DFT results

Formula & Space group & Case & Method & Remark & Volume [Å³ per atom] & lab value \\
\hline
Cs2PdSe2 & Immm & - & PET-OMAD-S (machine-learned potential) & - & 31 & - \\
Hf4CoSi & I422 & - & GAM & - & 18 & - \\
YInGaAlN$_4$ & Pm & - & MS-PBEl & - & 14 & - \\
CuAuAg$_4$ & C2/m & - & EAM (force field) & - & 16 & - \\
TiPt2Ga & P63/mmc & - & r2SCAN meta-GGA & - & 16 & - \\
MgTiIrAl & F-43m & +2.4% biaxial strain in the (001) plane & DFT (PBEsol) & - & 15 & - \\
C15 LaCo2 & Fd-3m & - & SevenNet-0 (machine-learned potential) & - & 16 & - \\
Ba4SiGeO8 & Pmn21 & - & HSE06 hybrid DFT & - & 17 & - \\
hexagonal CdTe & - & at 8 GPa & DFT (PBEsol) & - & 30 & CdTe (F-43m) at ambient pressure: volume = 34.01 Å³/atom (diffraction) \\
ordered In$_{0.125}$Ga$_{0.875}$Se$_{0.75}$S$_{0.25}$ & P3m1 & +1% uniaxial strain along [11-20] & HSE06+D3(BJ) & - & 24 & - \\
chalcopyrite ZnGeP$_2$ & I-42d & - & TM & - & 20 & volume = 20.05 Å³/atom (diffraction) \\
NiPt$_3$Cu$_8$ & P-3m1 & - & HSEsol & - & 12 & - \\
Cu$_2$CdSiSeTe$_3$ & Cm & - & DFT (PBEsol) & - & 26 & - \\
SrCo2Sn2 & I4/mmm & - & DFT (PBEsol) & - & 20 & - \\
BaSiO3 & R-3m & -3% uniaxial strain along [1-100] & rigid-ion Morse (force field) & - & 12 & - \\
Rb$_2$LiSb & F-43m & - & MACE-MPA-0 (machine-learned potential) & - & 34 & - \\
Ga$_2$AlPSb$_2$ & Imm2 & - & HSE06 hybrid DFT & - & 26 & - \\
SrIrF6 & R-3 & - & r2SCAN meta-GGA & doubtful: it relaxed to a cell whose proportions differ from the given one's by over 8% & 16 & - \\
Cu$_2$ZnSiS$_2$Se$_2$ & Fmm2 & at 2 GPa & SevenNet-l3i5 (machine-learned potential) & - & 19 & - \\
La2Zr2O5Te2 & I4/mmm & at 9 GPa & MACE-MPA-0+D3(BJ) (machine-learned potential) & - & 19 & - \\
AuGeAs & P3m1 & - & SOGGA & - & 18 & - \\
InAg$_2$Bi & Pmmn & - & HSE06 hybrid DFT & - & 24 & - \\
TaNb$_2$ & Fd-3m & - & DFT (PBEsol) & - & 18 & - \\
ordered Cs$_{0.5}$K$_{0.5}$BeBr$_3$ & Cm & - & mBEEF & - & 34 & - \\